Calculated properties

[Stillinger-Weber (force field)] wurtzite mercury telluride (space group P63mc), biaxially strained by -1.2% in the (11-20) plane (remark: without LO-TO splitting): highest-frequency Γ mode without LO–TO splitting = 173 1/cm; vs expt.: HgTe (zinc blende, F-43m): highest zone-centre phonon = 116 cm⁻¹ (film, 1.5 K, resonant Raman scattering)
[DFT (PBE)] PbSnS2 (space group R-3m) (remark: without LO-TO splitting): highest-frequency Γ mode without LO–TO splitting = 220 1/cm
[DFT-LDA] GaBPSb (space group P3m1), biaxially strained by +1.6% in the (10-10) plane (remark: without LO-TO splitting): highest-frequency Γ mode without LO–TO splitting = 653 1/cm
[Stillinger-Weber (force field)] ordered CdS0.75Se0.25 (space group Pmm2), biaxially strained by -0.8% in the (001) plane (remark: without LO-TO splitting): highest-frequency Γ mode without LO–TO splitting = 378 1/cm